When Mo0.5W0.5S2 (alloy, P63/mmc) is measured, the band gap is 1.4 eV (photoluminescence at ambient conditions). hexagonal ordered Mo₀.₅W₀.₅S₂ [P6̄m2] was studied in DD-r2SCANH, where its computed band-gap energy equals 1.31 eV.
monoclinic K₂Na₂GeO₄ [C2/m] was studied in SevenNet-l3i5+D3(BJ) (machine-learned potential), where its E_form equals -1.47 eV per atom.
tetragonal InGaAsP [P4̄m2] was studied in r²SCAN, where its E_form equals -0.41 eV per atom.
trigonal Li₂SrO₂ [P3̄m1] was studied in HSE06+BSE, where its binding energy of the lowest zero-momentum exciton equals 0.786 eV, its optical gap (lowest bright exciton) equals 5.369 eV and its RI at 589 nm (incl. excitons) equals 1.919.
Within WC, tetragonal TaIrRhIn [I4̄m2] is found to have a DOS near E_F (about ±0.2 eV) of 0.454 states/eV per atom and an average electron speed at the Fermi level of 2.832 10⁵ m/s.
trigonal Hg₂PdCu₃ [P3̄m1] was studied in HSEsol+SOC, where its computed band-gap energy equals 0.00 eV.
hexagonal HfMoSe₂Te₂ [P6̄m2] was studied in rVV10, where its mean atomic volume equals 25.7 A^3/atom.
orthorhombic HfSnO₄ [Cmmm] was studied in GGA-PBEsol, where its computed band-gap energy equals 2.30 eV.
Within r²SCAN, tetragonal Mo₂RuIr₅Al₄ [I4/mmm] (-1.6% uniaxial strain along [100]) (remark: without LO-TO splitting) is found to have a highest Γ-point phonon frequency of 398 cm^-1.
Rh2ZnGe [P4/mmm] was studied in HSE, where its mean atomic volume equals 13.5 A^3/atom.
Within HSE, TiRuAl2 [F-43m] is found to have a computed min. direct gap of 0.857 eV.
tetragonal Ag₃Cu [P4/mmm] was studied in GGA-PBEsol, where its bulk resistivity at room temperature equals 2.2 uOhm cm.
Measurements on BaClBr (Pnma) find a density of 4.5 g/cm³ (Eu-doped). Within r²SCAN, tetragonal BaClBr [P4/nmm] is found to have a crystallographic density D_x of 3.933 g/cm^3, a mean nearest-neighbour distance of 3.242 Å, a lattice constant a of 5.327 Å, a lattice parameter c of 7.519 Å and a mean Ba-site bond distance (CN = 8) of 3.261 Å.
Within GGA-PBEsol, Au2AgSn2 [P3m1] (on the lattice of Pd2AgSn2) (remark: doubtful) is found to have a product of resistivity and electron mean free path along the c direction of 15.50 10⁻¹⁶ Ω m².
trigonal HfPt₂Se₅Te [P3m1] was studied in r2SCAN+D3(BJ), where its E_form equals -0.79 eV per atom.
tetragonal ScPd₅Sb [P4/mmm] was studied in AM05, where its E_form equals -0.70 eV per atom.